Calculated properties

With MACE-MPA-0 (machine-learned potential), we obtain for CuLaRhZn in R3m, rhombohedral a mean atomic volume of 19.9 Å³/atom.

With PET-MAD-S 1.6 (machine-learned potential), we obtain for barium thioaluminate (BaAl2S4) in Cccm, orthorhombic a mean atomic volume of 25.9 Å³/atom.

Calculations on Pt2Si3W in Pmc21, orthorhombic with MACE-MPA-0 (machine-learned potential) yield a mean atomic volume of 14.8 Å³/atom.

With GGA-PBEsol, we obtain for dizirconium carbide (Zr2C) in R-3m, rhombohedral a mean atomic volume of 16.8 Å³/atom.

Calculations on tetragonal red lead with MACE-MPA-0 (machine-learned potential) yield a mean atomic volume of 19.7 Å³/atom. Experiment gives it a volume of 18.20 Å³/atom (293 K, diffraction).

Calculations on MgVI4 in P2/m with HSE06+D3 yield a mean atomic volume of 34.2 Å³/atom.

Calculations on Na2NiO3 in C2/m with r²SCAN yield a mean atomic volume of 10.0 Å³/atom.

Calculations on germanium disulfide (GeS2) in P21/c, monoclinic with DFT-LDA yield a mean atomic volume of 22.3 Å³/atom. As measured, GeS2 (I-42d) has a volume of 22.88 Å³/atom (diffraction).

With GGA-PBEsol, we obtain for HfTiN2 in I41/amd a mean atomic volume of 10.4 Å³/atom.

Calculations on AgPt8 in P-31m, trigonal with SevenNet-l3i5 (machine-learned potential) yield a mean atomic volume of 15.8 Å³/atom.

Calculations on GeO6SnZn2 in R3, rhombohedral with HSE yield a mean atomic volume of 10.4 Å³/atom.

Calculations on full-Heusler Fe2SiTi with GGA-PBEsol yield a mean atomic volume of 11.1 Å³/atom.